Simulation summary

Within r2SCAN+D3(BJ), ordered Sn₀.₇₅Si₀.₂₅STe (P1, triclinic) is found to have a formation energy of -0.3 eV/atom.
Within GGA-PBEsol, Zr₄NiSi (zirconium nickel silicide) (I422, tetragonal) is found to have a formation energy of -0.6 eV/atom.
When AgAlSe2 (I-42d) is measured, the volume is 23.83 Å³/atom (diffraction). AgAlSe₂ (silver aluminum selenide) (R3̄m, rhombohedral) was studied in r²SCAN, where its volume equals 23 Å³/atom.
GeSi₅C₅Sn (P3m1, trigonal) (at 5 GPa) was studied in GFN1-xTB (tight binding), where its density of states within about 0.4 eV of the Fermi level equals 0.083 states/eV per atom.
Within HSE06+D3(BJ), MgPb₂I₆ (magnesium lead iodide) (C2/m, monoclinic) is found to have a theoretical band gap of 3.1 eV.
Within r2SCANh, LuNbAl4 (F-43m) is found to have a volume of 17 Å³/atom.
Within r²SCAN, intermetallic Au₇Cu (Fm3̄m, cubic) (remark: without LO-TO splitting) is found to have a highest zone-center phonon frequency of 160 cm-1.
MnBeZn₂O₄ (manganese beryllium zinc oxide) (I4̄2m, tetragonal) (-1.6% uniaxial strain along [110]) was studied in HSE, where its volume equals 11 Å³/atom.